Computed values

| formula | space group | system | method | result | measured |
|---|---|---|---|---|---|
| In2AlN3 | P3m1 | -1.5% strain along [0001], no Poisson relaxation | revM11 | calculated smallest direct gap 6.910 eV | - |
| Ca3AlO4F | I4/mcm | - | HSE | calculated smallest direct gap 6.890 eV; hole mass (harmonic mean over directions) 1.743 m_e | - |
| Cs2BaCd2Se4 | C2/m | - | HSE | calculated smallest direct gap 2.404 eV | - |
| zinc-blende gallium arsenide | F-43m | [110]–[001] shear strain: +2.25% | HSE | calculated smallest direct gap 1.291 eV; energy relative to the unstrained cell 2.206 meV/atom; shear stress 1.369 GPa | unstrained GaAs (sphalerite, F-43m): band gap = 1.43 eV (at Γ) |
| Cu2CdSiSe4 | Pmn21 | +2% strain applied along the [010] axis | HSE | calculated smallest direct gap 1.579 eV; energy relative to the unstrained cell 1.808 meV/atom; uniaxial stress, positive in tension 1.273 GPa | - |
| In2PbBr2I2 | C2/m | +1.6% biaxial strain in the (100) plane | HSE | calculated smallest direct gap 2.214 eV | - |
| Sr2AuAs | Fm-3m | - | DFT-LDA | calculated smallest direct gap 0.632 eV | - |
| SrAgO2 | C2/m | - | GGA-PBEsol | calculated smallest direct gap 0.858 eV | - |
| aluminum arsenate | I-4 | +1% equibiaxial strain in (001) | vdW-DF | calculated smallest direct gap 4.813 eV | - |
| ScCd2BiO6 | R3 | - | DD-RSH-CAM | calculated smallest direct gap 3.610 eV | - |
| ordered ZnS0.25Se0.5Te0.25 | R3m | - | HSE | calculated smallest direct gap 1.306 eV; hole mass (harmonic mean over directions) 0.314 m_e | - |
| BiGaTeO6 | P312 | - | HSE | calculated smallest direct gap 3.726 eV | band gap = 3.49 eV (298 K, UV-vis diffuse reflectance) |
| In3NP2 | P63mc | - | r²SCANh | calculated smallest direct gap 0.197 eV | - |
| BaSeSO6 | R3 | - | r²SCAN+rVV10 | calculated smallest direct gap 4.470 eV | - |
| silica | P6322 | +2.4% strain along [0001], no Poisson relaxation | AM05 | calculated smallest direct gap 5.795 eV | unstrained SiO2 (P42/mnm): optical gap = 8.75 eV (single crystal, 290 K, optical absorption threshold) |
| α-sodium aluminate | - | - | CAM-B3LYP | calculated smallest direct gap 10.27 eV | - |